Stillinger-Weber (force field) predicts that trigonal ordered ZnSe0.75Te0.25 (P3m1, No. 156) has a volume of 24 Å³/atom.
PBE gives orthorhombic ordered Si0.5Ge0.5 (Imm2, No. 44) a volume of 22 Å³/atom.
optB88-vdW predicts that SnGeSi2O8 (Imm2) (+0.5% uniaxial strain along [010]) has a volume of 10 Å³/atom.
r²SCAN+D3(BJ) gives InB3N4 (Imm2) a volume of 11 Å³/atom.
PBE gives cubic LiInIr4O8 (F-43m, No. 216) ((001)-plane biaxial strain: -1%) a volume of 13 Å³/atom.
PET-OMat-S+D3(BJ) (machine-learned potential) gives Li2TaNbO6 (I4mm) (-0.75% biaxial strain in the (001) plane) a volume of 13 Å³/atom.
MACE-MPA-0+D3(BJ) (machine-learned potential) gives rhombohedral BiSbS3 (R3m, No. 160) a volume of 25 Å³/atom.
Stillinger-Weber (force field) gives HgZnSSe (P3m1) a volume of 24 Å³/atom.
rigid-ion Morse (force field) gives Mg3ZnO4 (P4/mmm) (at 20 GPa) a volume of 9 Å³/atom.
LAK gives Pb2ZrNbO6 (I4mm) a volume of 15 Å³/atom.
SevenNet-0 (machine-learned potential) predicts that monoclinic HfVO4 (Pc, No. 7) ((010)-plane biaxial strain: -1.5%) has a volume of 11 Å³/atom.
r2SCAN gives Ta5Al2C3 (R-3m) a volume of 14 Å³/atom.
PBE gives orthorhombic MnFeCo3Ni3 (Pmmm, No. 47) (remark: doubtful) a volume of 11 Å³/atom.
PET-OMAD-S (machine-learned potential) gives C40 CrSi2 (at a pressure of 1.5 GPa) a volume of 12 Å³/atom. When CrSi2 (P6422) at ambient pressure is measured, the volume is 12.02 Å³/atom (diffraction).
vdW-DF-cx predicts that hexagonal LaPd5 (P6/mmm, No. 191) has a volume of 18 Å³/atom. In the lab, it shows a volume of 17.97 Å³/atom (diffraction).
PBEsol predicts that NaPb (Pm-3m) has a volume of 27 Å³/atom. In the lab, NaPb (I41/acd) shows a volume of 31.04 Å³/atom (diffraction).
r2SCAN predicts that orthorhombic ordered Ge0.5Si0.5O2 (Cmmm, No. 65) has a volume of 9 Å³/atom.
r2SCAN predicts that orthorhombic ordered Sn0.4Si0.1Ge0.5 (Imm2, No. 44) (uniaxial strain ε = +1.5% along [010]) has a volume of 27 Å³/atom.
MACE-MPA-0 (machine-learned potential) gives orthorhombic YSc3InN5 (Imm2, No. 44) (at a pressure of 5 GPa) a volume of 12 Å³/atom.
SevenNet-l3i5 (machine-learned potential) gives orthorhombic Cr2SiO4 (Fddd, No. 70) (uniaxial strain ε = +3% along [001]) a volume of 12 Å³/atom. Experiment gives unstrained Cr2SiO4 (Fddd) a volume of 10.89 Å³/atom (diffraction).
PBEsol predicts that rhombohedral Au2Cl3 (R-3c, No. 167) has a volume of 23 Å³/atom.
MS2 predicts that trigonal Pd2In3 (P-3m1, No. 164) has a volume of 20 Å³/atom.
optB88-vdW gives tetragonal ZrO2 (P42/nmc, No. 137) ((001)-plane biaxial strain: +1.2%) a volume of 12 Å³/atom. In experiments on unstrained ZrO2 (P42/nmc), the volume is 11.13 Å³/atom (diffraction).
PBEsol predicts that orthorhombic KTlAl2F8 (Cmmm, No. 65) ((001)-plane biaxial strain: +1%) has a volume of 14 Å³/atom.